Computed values

With SevenNet-0 (machine-learned potential), we obtain for Fe₃PdPtNi₇ in Pmmm, No. 47 a lowest q = 0 optical phonon frequency ν_opt (minus sign if imaginary) of 44.52 cm-1.
In experiments on SeO2 (P42/mbc), the volume is 14.58 Å³/atom (139 K, diffraction). With HSE06+D3, we obtain for selenium(IV) oxide (SeO₂) in P2₁2₁2₁, No. 19 an atomic volume of 15 Å³/atom.